Crystal & Symmetry & System & Functional & Result & measured \\
\hline
Rh2VGe & I4/mmm & - & DFT (r2SCAN) & bulk modulus 222 GPa & - \\
SrC3 & Immm & - & r2SCAN+rVV10 & calculated energy band gap 0.0 eV & - \\
cubic ZrPtGe & F-43m & - & DFT (r2SCAN) & cell volume per atom 20 Å3/atom & ZrPtGe (Pnma): volume = 16.91 Å³/atom (295 K, diffraction) \\
monoclinic NaCa$_{5}$MgNi$_{3}$O$_{12}$ & C2 & - & DFT (r2SCAN) & bulk modulus 130 GPa & - \\
triclinic CuAl$_{3}$Te$_{5}$(001) & P1 & - & DFT (r2SCAN) & surface energy per unit area 0.3 J/m2 & - \\
WBi & P-3m1 & - & r2SCAN+rVV10 & formation energy 0.1 eV atom⁻¹ & - \\
orthorhombic NiTeO$_{4}$ & Pnc2 & - & r2SCAN+U & bulk modulus 166 GPa & - \\
monoclinic Fe$_{3}$Se$_{4}$ (triiron tetraselenide) & C2/m & - & DFT (r2SCAN) & shear modulus μ 15 GPa; E 39 GPa & - \\
tetragonal S$_{4}$O$_{12}$ & P-42$_{1}$c & scheme: MBD, parts: molecules & HSE06 without dispersion (on r2SCAN+D4's structures) & E$_{latt}$ (HSE06, no vdW correction) -1.8 kJ mol⁻¹ & - \\
triclinic Cu$_{4}$SnO$_{4}$ & P1 & - & r2SCAN+rVV10 & formation energy -0.9 eV atom⁻¹ & - \\
D022 titanium trialuminide & I4/mmm & - & DFT (r2SCAN) & shear modulus μ 97 GPa; E 228 GPa & shear modulus = 93 GPa (tI8, polycrystal, average of single-crystal constants), Young's modulus = 215 GPa \\
trigonal AgInS$_{2}$ (AIS) & P3m1 & - & QSGW with the vertex & quasiparticle band gap from QSGW including vertex corrections 1.90 eV; smallest direct gap in vertex-corrected quasiparticle self-consistent GW 2.14 eV & AgInS2 (chalcopyrite, I-42d): band gap = 1.9 eV \\